With PET-OMat-S (machine-learned potential), we obtain for intermetallic BaSrPt₂Ga₃ [Cm, no. 8] an average volume per atom of 23.5 Å3/atom.
Calculations on PtZr₃S₆Se₂ [R3̄m, no. 166] with PET-OMat-S (machine-learned potential) yield an average volume per atom of 23.5 Å3/atom.
With HSE06, we obtain for Ca₂TeSe₂ [I4/mmm, no. 139] an average volume per atom of 27.8 Å3/atom.
With PBEsol+U, we obtain for Cu₂MgSiSSe₃ [Cm, no. 8] an average volume per atom of 20.8 Å3/atom.
With r2SCAN+rVV10, we obtain for tantalum gallium chloride (Ta₂GaCl₆) [C2/m, no. 12] an average volume per atom of 23.1 Å3/atom.
With rev-vdW-DF2, we obtain for Hf₃S₅Se [Cm, no. 8] an average volume per atom of 22.5 Å3/atom.
Calculations on SeTe [C2/m, no. 12] (under biaxial strain of -2% in the (001) plane) with rev-vdW-DF2 yield an average volume per atom of 30.1 Å3/atom.
With PBEsol, we obtain for ZrSi₂O₆ [C222, no. 21] (P = 5 GPa) an average volume per atom of 16.3 Å3/atom.
Calculations on hafnium nickel germanide (HfNiGe) [P4/nmm, no. 129] with PBEsol yield an average volume per atom of 15.2 Å3/atom.
Calculations on lanthanum yttrium antimonide (La₅Y₃Sb₈) [R3̄m, no. 166] (under biaxial strain of +1.5% in the (0001) plane) with PET-OMAD-S (machine-learned potential) yield an average volume per atom of 32.2 Å3/atom.
Calculations on intermetallic Zr₄RuNi [P4/mmm, no. 123] with PET-OMat-S (machine-learned potential) yield an average volume per atom of 18.9 Å3/atom.
With LDA, we obtain for lanthanum platinum gallium silicide (LaPtGaSi) [Cmcm, no. 63] an average volume per atom of 19.7 Å3/atom.
Calculations on Pb2Cd3SnTe6 [P3m1] with PET-OMAD-S (machine-learned potential) yield an average volume per atom of 29.6 Å3/atom.
Calculations on barium palladium oxide (BaPdO₃) [P6₃/mmc, no. 194] with PET-OMat-S (machine-learned potential) yield an average volume per atom of 15.4 Å3/atom.
With r2SCAN, we obtain for LiNaAl2Se4 [I-42m] an average volume per atom of 24.9 Å3/atom.
Experimentally, unstrained AuCu (P4/mmm) has a volume of 14.39 Å³/atom (diffraction). Calculations on AuCu [Pm-3m] (-1.2% biaxial strain in the (001) plane) with SG4 yield an average volume per atom of 14.2 Å3/atom.
Calculations on intermetallic MnRu₂PdCo₂ [P4mm, no. 99] with PBEsol (remark: not the ground state) yield an average volume per atom of 12.3 Å3/atom.
Experimentally, C2H5N7O4 (P21/c) at ambient pressure has a volume of 9.37 Å³/atom (153 K, diffraction). With r2SCAN+D3(BJ), we obtain for C₂H₅N₇O₄ [P2₁/c, no. 14] (P = 1 GPa) an average volume per atom of 8.8 Å3/atom.
With LDA, we obtain for intermetallic CoInSn [F4̄3m, no. 216] an average volume per atom of 18.3 Å3/atom.
Calculations on magnesium cadmium zinc telluride (MgCdZnTe₃) [P6₃mc, no. 186] with HSE06 yield an average volume per atom of 32.6 Å3/atom.
Calculations on intermetallic Pd₃PtCu₄ [P4/mmm, no. 123] (33% unlike-species pairs, P4/mmm ordering) with r2SCAN yield an average volume per atom of 13.3 Å3/atom.
With PBEsol, we obtain for intermetallic WCu₄ [I4/m, no. 87] an average volume per atom of 12.3 Å3/atom.
With r2SCAN, we obtain for intermetallic WIr₂Co [I4/mmm, no. 139] an average volume per atom of 13.9 Å3/atom.
With PBEsol, we obtain for InAl₃NSb₃ [Pmm2, no. 25] an average volume per atom of 23.7 Å3/atom.
Calculations on intermetallic Hf₄Al₃ [P6/mmm, no. 191] (under biaxial strain of +3% in the (0001) plane) with PET-OMat-S (machine-learned potential) yield an average volume per atom of 19.9 Å3/atom.
With MEAM (force field), we obtain for TiNi2Al [Fm-3m] an average volume per atom of 12.2 Å3/atom.
As measured, unstrained AgGaS2 (I-42d) has a volume of 21.30 Å³/atom (diffraction). With PBEsol, we obtain for chalcopyrite silver gallium disulfide [I4̄2d, no. 122] (under biaxial strain of -0.8% in the (100) plane) an average volume per atom of 20.8 Å3/atom.
With r2SCAN, we obtain for intermetallic NiAgCuAl [Pmmm, no. 47] (under biaxial strain of +2% in the (001) plane) an average volume per atom of 13.4 Å3/atom.
Experimentally, unstrained AmO2 (Fm-3m) has a volume of 12.95 Å³/atom (diffraction). Calculations on fluorite americium(IV) oxide (under biaxial strain of +1.5% in the (001) plane) with r2SCAN yield an average volume per atom of 13.2 Å3/atom.
With rVV10, we obtain for C12H6S6 [C2/c] an average volume per atom of 13.8 Å3/atom.
Calculations on zirconium tungsten titanium carbide (ZrWTi₃C₅) [R3m, no. 160] with PET-MAD-S 1.6 (machine-learned potential) yield an average volume per atom of 10.8 Å3/atom.
Calculations on Mg₄MnCd₃S₄Te₄ [Cm, no. 8] (uniaxially strained by +3% along [010]) with r2SCAN yield an average volume per atom of 28.6 Å3/atom.